First-principles data

VCrO3 (R3, no. 146)
functional: SevenNet-0 (machine-learned potential)
average volume per atom: 10.5 Å^3/atom

CoMnY2O6 (P-6m2, no. 187), +1% biaxial strain in the (11-20) plane
functional: DFT-PBEsol
remark: not the ground state
average volume per atom: 12.1 Å^3/atom

cassiterite (SnO2)
functional: AM05
average volume per atom: 12.2 Å^3/atom
experiment: volume 11.91 Å³/atom (diffraction)

TaScO4 (Pc, no. 7)
functional: DFT-PBEsol
average volume per atom: 10.7 Å^3/atom